La₂ScAlO₆ (I4/m, no. 87), +1% (001) biaxial strain; DFT (r2SCAN); cell length a 5.579 Å; lattice parameter c 7.835 Å; ρ_calc 6.070 g/cm³; mean nearest-neighbour (NN) spacing 2.040 Å; minimum first-shell distance around La 2.493 Å; largest La–ligand distance in the first coordination shell 2.791 Å
ordered Hf₀.₅Zr₀.₅S₂, sheet; PBE0@PBE; theoretical E_g^dir 2.921 eV
hexagonal-diamond Ge (P6₃/mmc, no. 194), +2.4% (0001) biaxial strain; GFN1-xTB (tight binding) (remark: without LO-TO splitting); top zone-centre optical mode 217 cm⁻¹ [measured: unstrained Ge (4-layer polytype, P63/mmc): highest zone-centre phonon = 299 cm⁻¹ (powder, Raman)]
ordered LiTa₀.₅Nb₀.₅O₃ (P4/mmm, no. 123); DFT (PBE) (remark: doubtful); average electron effective mass 0.42 m_0
VSnAs₂Cl₂ (P2/m, no. 10), P = 2 GPa; rVV10; cell length a 5.536 Å; unit-cell edge length b 3.250 Å; lattice parameter c 7.733 Å; ρ_calc 4.931 g/cm³; mean nearest-neighbour (NN) spacing 2.463 Å; minimum first-shell distance around As 2.423 Å
MoS2, sheet; PW91; average two-dimensional elastic modulus E_2D 122.5 N/m
GaN; DFT (PBEsol); lowest Γ-point phonon frequency excluding acoustic modes (imaginary reported as negative) 136.1 cm⁻¹; average electronic part of the relative permittivity 5.866; polarization-averaged long-wavelength refractive index 2.422 [measured: electronic permittivity = 5.5, refractive index = 2.4 (wurtzite, at 555 nm, 300 K)]
ordered LuIn₀.₅Ga₀.₅O₃ (P6̄m2, no. 187); MACE-MPA-0+D3(BJ) (machine-learned potential); G_Hill 66.18 GPa; Young's modulus (Voigt–Reuss–Hill average) 174.9 GPa; elastic modulus C11 250.3 GPa; elastic modulus C12 134.9 GPa; elastic modulus C13 123.1 GPa; elastic modulus C33 214.2 GPa
HfN (P63/mmc); DFT (PBEsol); V/N 11.4 Å3/atom [measured: HfN (Fm-3m): volume = 11.53 Å³/atom (diffraction)]
LaYGa₂O₆ (P4/mmm, no. 123), P = 6 GPa; DFT (PBEsol); cell length a 3.791 Å; lattice parameter c 7.576 Å; ρ_calc 7.063 g/cm³; mean nearest-neighbour (NN) spacing 2.044 Å; minimum first-shell distance around O 1.871 Å; largest O–ligand distance in the first coordination shell 1.917 Å
ordered In₀.₂Ga₀.₆Al₀.₂P (R3m, no. 160); DFT (PBE); hole eff. mass (directional harmonic avg.) 0.268 m_0
GeZrTi2O8 (I-4m2); DFT (PBEsol); ρ_calc 4.629 g/cm³; mean nearest-neighbour (NN) spacing 1.832 Å; cell length a 6.512 Å; lattice parameter c 6.556 Å; ⟨d_NN⟩ (Ge site, 8-fold coordination) 2.181 Å
Pd3As (I-4); PET-OMat-S (machine-learned potential); V/N 15.7 Å3/atom
CsLaS₂ (R3̄m, no. 166), +3% (0001) biaxial strain; DFT (PBEsol); theoretical E_g^dir 2.521 eV
Al₃B₅N₄P₄ (Cm, no. 8), -4.5% axial strain in the [100] direction; PBE+D3(BJ); largest Al–ligand distance in the first coordination shell 2.392 Å; mean ε_trans 0.832 %
GaY2N3 (P3m1); DFT (PBEsol) (remark: doubtful); average electronic part of the relative permittivity 7.275; polarization-averaged long-wavelength refractive index 2.697
TaMoS₄ (P6̄m2, no. 187), +0.75% (0001) biaxial strain; DFT-LDA; density of electronic states g(E) within roughly 0.2 eV on either side of the Fermi level 0.393 states/eV per atom; strain energy E_s 1.746 meV per atom; mean in-plane stress (negative in compression) 2.123 GPa
L12 La₃In, -1% (110) biaxial strain; MACE-MPA-0 (machine-learned potential); V/N 32.2 Å3/atom [measured: unstrained La3In (Pm-3m): volume = 32.88 Å³/atom (diffraction)]
WMo₅N₆ (C2/m, no. 12), -1% axial strain in the [010] direction; DFT (PBEsol); cell length a 14.76 Å; unit-cell edge length b 2.799 Å; lattice parameter c 5.670 Å; ρ_calc 10.60 g/cm³; mean nearest-neighbour (NN) spacing 2.151 Å; minimum first-shell distance around W 2.146 Å
TiMo2NbS8 (P3m1), -1% uniaxial strain along [1-100]; PBE+D3(BJ); mean ε_trans 0.213 %
t-Se, +1% axial strain in the [112̄0] direction; PBE+D3(BJ) (remark: doubtful: it relaxed to a cell whose proportions differ from the given one's by over 8%); hole eff. mass (directional harmonic avg.) 0.243 m_0; strain energy E_s 0.132 meV per atom; uniaxial stress (tension positive) 0.210 GPa [measured: unstrained Se (trigonal, P3121): hole mass = 1.4 m_e (density-of-states)]
PbZrO₃ (I4/m, no. 87); r²SCAN+rVV10; V/N 16.8 Å3/atom [measured: PbZrO3 (Pbam): volume = 14.25 Å³/atom (300 K, diffraction)]
wurtzite AlN (P63mc); r²SCAN+D4; theoretical E_gap 4.95 eV [measured: band gap = 6.02 eV (298 K, direct)]
NaCl-type LuSe; DFT (PBEsol); elastic modulus C44 7.41 GPa; Hill-averaged Poisson ratio 0.356
Ba₂Fe₂OS₂F₂ (I4/mmm, no. 139), uniaxial ε_[001] = -3.6%, ε_⊥ = 0; PET-OMat-S (machine-learned potential); strain energy E_s 6.696 meV per atom; uniaxial stress (tension positive) -3.248 GPa
ordered Ba₀.₅Sr₀.₅Zr₀.₅Ti₀.₅O₃ (P4₂/mmc, no. 131); MACE-MPA-0 (machine-learned potential); V/N 13.8 Å3/atom
SrZrO₃ (Amm2, no. 38); LAK; E_f -3.62 eV atom⁻¹ [measured: SrZrO3 (Pnma): formation enthalpy = -1767.3 kJ/mol (298 K)]
CoCu (P6̄m2, no. 187), keeping the CoPd lattice; DFT (PBEsol); mean nearest-neighbour (NN) spacing 2.602 Å; ⟨d_NN⟩ (Cu site, 12-fold coordination) 2.627 Å
KSrH₃ (Pm3̄m, no. 221); HSE06@PBE; theoretical E_g^dir 2.742 eV
FeCoAl₂ (Fm3̄m, no. 225); DFT (r2SCAN); V/N 11.4 Å3/atom
FeSi-type CoSi, -1% (001) biaxial strain; PET-MAD-S 1.6 (machine-learned potential); lowest Γ-point phonon frequency excluding acoustic modes (imaginary reported as negative) 191.5 cm⁻¹
WReS₄, sheet, uniaxial strain of +2% parallel to the shortest primitive vector; DFT-LDA; theoretical E_gap 0.00 eV